Calculated properties

At the r²SCAN level, AgPtCa2 [Fm-3m] shows a mean atomic volume of 22.5 A^3/atom. At the r²SCAN level, stannite-type ZnCu2GeS4 shows a crystal density of 4.40 g/cm³, an energy relative to the most stable decomposition products of -1 meV per atom and a crystal binding energy relative to isolated atoms of 3.67 eV per atom. Experiment gives ZnCu2GeS4 (I-42m) a density of 4.354 g/cm³ (stannite, 300 K, X-ray). According to r²SCAN+rVV10, NiRb2F6 [Fm-3m] has a magnetic moment per atom of 0.00 Bohr magnetons per atom. According to r²SCAN+rVV10, Cs3SbTe3 [R3m] has an E_f of -0.96 eV per atom. According to r²SCAN, BiNa2K [Fm-3m] has a crystal density of 4.02 g/cm³, an energy relative to the most stable decomposition products of -7 meV per atom and a crystal binding energy relative to isolated atoms of 1.85 eV per atom. According to PBEsol, from the optical spectrum, BiScLi2 [Fm-3m] (wavelength: 300, thickness: 10) has a plasma frequency ω_p of the free electrons of 5.11 eV. According to PBEsol, at 300 K with vibrations, NbSiAs [P4/nmm] has a PBEsol volume at 300 K including vibrational effects of 15.98 A^3/atom. Experiment gives NbSiAs (P4/nmm) a volume of 16.04 Å³/atom (diffraction). According to r²SCAN+rVV10, Cs2AgSbBr6 [P-3m1] has an E_f of -1.23 eV per atom. According to r²SCAN, skutterudite CoAs3 has an E_f of -0.28 eV per atom. At the GGA-PBEsol level, CaBaAs [I4/mmm] shows a calculated energy band gap of 0.00 eV. According to r²SCAN, AuRaH2 [P4/mbm] has a crystal density of 9.25 g/cm³, an energy relative to the most stable decomposition products of 69 meV per atom, a crystal binding energy relative to isolated atoms of 2.80 eV per atom and a density of states at the Fermi energy of 0.30 per eV per atom. At the r²SCAN+rVV10 level, TiTe3 [P2_1/m] shows a magnetic moment per atom of 0.00 Bohr magnetons per atom.